Compound, Space group, System, Functional, Remark, Result, experimental value
GaScBN₃, "P-3m1, no. 164", -, LAK, -, orientationally averaged effective hole mass (harmonic average) 1.130 m_0, -
Hg₃ZnTe₄, "Cm, no. 8", -, Stillinger-Weber (force field), -, bulk modulus K 45 GPa, -
CdMnBa₂O₄, "P4/mmm, no. 123", +2.4% biaxial strain parallel to (001), DFT-PBEsol, doubtful, strain energy Es 10.80 meV/atom, -
cassiterite (tin(IV) oxide), -, -, HSE06@PBE, -, computed band gap 2.4 eV, "band gap = 3.8 eV (rutile, powder, UV-vis-NIR diffuse reflectance)"
cubic perovskite strontium ferrate(IV), "Pm-3m, no. 221", treated as non-magnetic, DFT-HSE06, -, computed band gap 0.0 eV, "SrFeO3 (Pm-3m): band gap = 0.0 eV (film, ellipsometry)"
t-zirconium(IV) oxide, -, pressurized to 7.5 GPa, DFT-PBEsol, doubtful, orientationally averaged effective hole mass (harmonic average) 1.104 m_0, -
orthorhombic perovskite barium metatitanate, -, "+3% [010] uniaxial strain, lateral dimensions fixed", PET-OMat-S (machine-learned potential), -, strain energy Es 6.913 meV/atom; uniaxial stress σ (positive in tension) 5.167 GPa, -
SnTiBa₂O₆, "Fm-3m, no. 225", +0.8% biaxial strain parallel to (001), PET-OMat-S (machine-learned potential), -, V/N 14 A^3/atom, -